Simulation summary

[HSE06] ordered In0.8Ga0.2N (I-4m2, tetragonal): calculated band gap = 0.79 eV [lab value: In0.8Ga0.2N (alloy, P63mc): band gap 0.98 eV (film, 10 K, photoluminescence)]
[HSE06] Cd4ZnS3Te2 (Cm, monoclinic): calculated band gap = 1.49 eV